Calculated properties

Q: What does DFT-PBEsol give for NbTaW2 in Cmm2?
A: The mean atomic volume is 16.5 Å³ per atom.

Q: What does PET-OMAD-S (machine-learned potential) give for cubic C in Fd-3m, no. 227 (at a pressure of 3 GPa)?
A: The mean atomic volume is 5.6 Å³ per atom.
Measurements on C (Fd-3m) at ambient pressure find a volume of 5.67 Å³/atom (323 K, diffraction).